First-principles data

| Formula | Space group | System | Method | Remark | Calculated max. energy gap near E$_{F}$ [eV] | Calculated highest occupied to lowest unoccupied eigenvalue gap [eV] | observed |
|---|---|---|---|---|---|---|---|
| CdTi$_{2}$SnO$_{6}$ | #146 | Sb incorporated on the Sn sublattice (Sb$_\text{Sn}$), 1 out of 4 | PBE | - | 1.300 | 0.000 | - |
| zinc-blende CdSe | F-43m | Mn substituting for Cd, 25% Mn | PBE | - | 0.232 | 0.232 | undoped CdSe (zincblende, F-43m): band gap 1.7 eV (300 K) |
| spinel CuAl$_{5}$S$_{8}$ | - | neutral Al monovacancy (V$_\text{Al}$) (6-fold site), simulation box of 28 atoms | PBE | - | 1.618 | 0.000 | - |
| zinc oxide (ZnO) | - | N incorporated on the O sublattice (N$_\text{O}$), 1 out of 18 | PBEsol+D3(BJ) | - | 0.817 | 0.000 | undoped ZnO (P63mc): band gap 3.37 eV (powder, 10 K, photoluminescence) |
| zinc metastannate (ZnSnO$_{3}$) | #13 | Al incorporated on the Sn sublattice (Al$_\text{Sn}$), 25% Al-doped | PBE | doubtful: the moment doesn't fit the electron count, so bands are partly filled on this k-mesh | 0.333 | 0.000 | undoped ZnSnO3 (R-3): band gap 3.7 eV (powder, optical absorption) |
| SnSi$_{2}$O$_{6}$ | #15 | - | LAK | - | 4.290 | 4.290 | - |
| RbKSn₂O₃ | R3̄m | neutral K antisite on the Rb site, under +1% of biaxial strain in the (0001) plane (on the ordered crystal's own axes), 28-atom cell | PBE0@PBE | - | 2.661 | 2.661 | - |
| GeSi3O8 | Cmmm | - | HSE06@PBE | - | 5.412 | 5.412 | - |
| barium carbonate (BaCO$_{3}$) | #12 | B incorporated on the C sublattice (B$_\text{C}$), 16.7% B-doped | PBE0@PBE | - | 5.071 | 1.432 | - |
| HP3-silicon disulfide | - | neutral S monovacancy (V$_\text{S}$), simulation box of 24 atoms | PBE | - | 2.666 | 2.666 | - |
| alpha-quartz silica | #152 | - | HSE06@PBE | - | 7.705 | 7.705 | band gap 8.9 eV (α-quartz) |
| GaAlO3 | Cm | - | mBJ | - | 5.245 | 5.245 | GaAlO3 (alloy, R-3c): band gap 6.45 eV (film, XPS energy-loss onset) |
| WMoSe4 | Pmmn | - | LDA | - | 0.845 | 0.845 | Mo0.5W0.5Se2 (monolayer, P63/mmc): optical gap 1.65 eV (monolayer, 12 K, photoluminescence) |
| NaAgO | #139 | neutral Ag on the Na site (Ag$_\text{Na}$), simulation box of 36 atoms | PBEsol+D3 | - | 1.198 | 1.198 | - |
| In$_{4}$Se$_{3}$S | #156 | neutral S on the Se site (S$_\text{Se}$) (site 3 of 3), simulation box of 32 atoms | HSE06@PBE | - | 1.123 | 1.123 | - |
| Ta2O5 | Pbam | neutral O vacancy (site 2 of 3), 28-atom cell | PBEsol | - | 2.224 | 0.773 | undoped Ta2O5 (phase not stated): band gap 4.0 eV |
| Li$_{3}$Al$_{2}$GaO$_{6}$ | #12 | neutral O monovacancy (V$_\text{O}$) (site 2 of 2), simulation box of 48 atoms | r2SCAN | - | 4.398 | 4.398 | - |
| InGa$_{6}$AlN$_{8}$ | #6 | neutral In self-interstitial (In$_\text{i}$), simulation box of 32 atoms | LDA | - | 0.809 | 0.000 | - |
| W$_{2}$Mo$_{2}$SSe$_{7}$ | #6 | neutral Se monovacancy (V$_\text{Se}$) (site 4 of 7), simulation box of 24 atoms | HSE06 | - | 0.981 | 0.981 | - |
| BaPt$_{2}$S$_{3}$ | #92 | - | HSE06@PBE | - | 1.937 | 1.937 | - |
| PbCdSSe | #156 | - | rev-vdW-DF2 | - | 0.495 | 0.495 | - |
| B1 magnesium telluride | - | - | PBE | - | 0.440 | 0.440 | MgTe (zincblende, F-43m): band gap 3.4 eV (direct, low temperature) |
| vanadium pentoxide (V$_{2}$O$_{5}$) | #62 | neutral O monovacancy (v$_\text{O}$) (site 1 of 4), simulation box of 28 atoms | r2SCAN | - | 1.780 | 0.280 | undoped V2O5 (orthorhombic alpha-V2O5, Pmmn): optical gap 2.47 eV (powder, UV-Vis absorption) |
| GaAl$_{3}$N$_{4}$ | #6 | Sc incorporated on the Al sublattice (Sc$_\text{Al}$) (site 2 of 6), 1 out of 12 | HSEsol | - | 4.758 | 4.758 | Al0.75Ga0.25N (alloy, wurtzite, P63mc): band gap 5.25 eV (film, 300 K, deep-UV photoluminescence) |